DFT-r2SCAN run on orthorhombic RuPt4NiSi4 (Amm2), +1% uniaxial strain along [100], other dimensions held finished: avg. NN distance rNN = 2.444 Å, shortest Ru–neighbor distance in the first coordination shell = 2.385 Å, longest Ru bond length in the first coordination shell = 2.784 Å
DD-RSH-CAM run on rhombohedral CaInCl3 (R3m) finished: theoretical band-gap energy = 6.04 eV
DFT (LDA) run on monoclinic BiO2 (C2/c), +1% biaxial strain in the (001) plane finished: me* = 0.64 mₑ
WC run on tetragonal BaSr2Bi2O6 (I4/mmm) finished: theoretical band-gap energy = 0.54 eV
rev-vdW-DF2 run on Hf2ZrVSe8 (C2/m) finished: density of states within about 0.4 eV of the Fermi energy = 0.386 states/eV per atom, degree of spin polarisation around EF = 62.83 %, maximum atom-resolved spin moment = 1.230 Bohr magnetons
DFT-PBEsol run on orthorhombic Pt6Cu2Zn (Fmmm) finished: lowest optical phonon frequency at Γ (imaginary shown as negative) = 93.03 cm⁻¹
r2SCAN+D3(BJ) run on orthorhombic InGaO3 (Cmc21), +2% biaxial strain in the (010) plane finished: volume per atom = 12.5 Å^3/atom; vs expt.: unstrained InGaO3 (P63/mmc): volume 11.42 Å³/atom (diffraction)
M06-SX run on 1T-PdS2 (P-3m1) finished: theoretical band-gap energy = 0.00 eV; vs expt.: PdS2 (Pbca): band gap 0.7 eV
DFT-PBEsol run on tetragonal LuFeSi (P4/nmm) finished: density of states within about 0.2 eV of the Fermi energy = 0.857 states/eV per atom, GH = 66.56 GPa, isotropic Young's modulus in the Voigt–Reuss–Hill (VRH) scheme = 168.0 GPa, relative energy vs. the Pnma polymorph = -26.50 meV per atom, VRH Poisson's ratio = 0.262, isotropic aggregate VP = 4.823 km/s
SevenNet-l3i5 (machine-learned potential) run on SrCuO2 (P4/mmm), on the lattice of SrAgO2 finished: GH = 36.77 GPa, isotropic Young's modulus in the Voigt–Reuss–Hill (VRH) scheme = 88.84 GPa, elastic modulus C11 = 96.33 GPa, elastic modulus C12 = 61.26 GPa, elastic modulus C13 = 7.35 GPa, elastic modulus C33 = 115.2 GPa
DFT-HSE06 run on tetragonal WTa5Al2 (P-4m2) finished: theoretical band-gap energy = 0.00 eV
DFT-PBEsol run on rhombohedral AgF2H (R-3m), +2% biaxial strain in the (0001) plane finished: energy difference ΔE with respect to the unstrained lattice = 0.402 meV per atom, avg. in-plane stress (+ = tension) = 0.479 GPa